Simulation summary

β-TiCu4
functional: EAM (force field)
V/N: 13.0 Å³ per atom

orthorhombic Al6S2OSe6 in Imm2, No. 44
functional: r²SCAN
V/N: 23.9 Å³ per atom

tetragonal CuAuInAlTe4 in I-4, No. 82
functional: r²SCAN
V/N: 30.1 Å³ per atom

SrZn2F6 in P-31m
functional: PET-MAD-S 1.6 (machine-learned potential)
V/N: 14.2 Å³ per atom

monoclinic GaGeTe in C2/m, No. 12
functional: PET-OMat-S+D3(BJ) (machine-learned potential)
V/N: 27.7 Å³ per atom

monoclinic Sc2CuNi5Ge in Cm, No. 8
functional: SevenNet-0 (machine-learned potential)
V/N: 13.7 Å³ per atom

rhombohedral Zr2C in R-3m, No. 166
functional: PBEsol
V/N: 16.8 Å³ per atom

hexagonal Sc3Zr3MnBiSb in P-6, No. 174
functional: r²SCAN
V/N: 23.1 Å³ per atom

rhombohedral Sc2IrNi3 in R-3m, No. 166
functional: SOGGA
V/N: 13.9 Å³ per atom

BaPtPdAl2 in Cmme
functional: MACE-MPA-0 (machine-learned potential)
V/N: 21.6 Å³ per atom

VSn in I4/mmm
functional: PBEsol
V/N: 18.6 Å³ per atom

orthorhombic SnSeTe in Pnma, No. 62
functional: r²SCAN
V/N: 34.0 Å³ per atom

tetragonal Cs2MgCl4 in I4/mmm, No. 139
functional: PET-MAD-S 1.6 (machine-learned potential)
V/N: 31.4 Å³ per atom
measured: Cs2MgCl4 (Pnma): volume 34.72 Å³/atom (diffraction)

Cs2CuAgCrTe4 in Cm
functional: SevenNet-0 (machine-learned potential)
V/N: 32.6 Å³ per atom

trigonal NaAgBaFeV2O8 in P3m1, No. 156
functional: r²SCAN
V/N: 12.9 Å³ per atom

rhombohedral MnPt3O8 in R-3m, No. 166
functional: LDA
remark: not the ground state
V/N: 11.2 Å³ per atom